First-principles data

HSE06 predicts that tetragonal CuZnGaSe3 in I-42d has a calculated direct band gap of 1.55 eV and a calculated SOC-corrected band gap of 1.48 eV.
HSE06 gives orthorhombic indium(II) sulfide in Pnnm a calculated direct band gap of 2.55 eV and a calculated SOC-corrected band gap of 2.22 eV. Measurements on it find a smallest direct gap of 2.45 eV (single crystal, 290 K, electroreflectance) and a band gap of 2.11 eV (orthorhombic, single crystal, 10 K, optical absorption).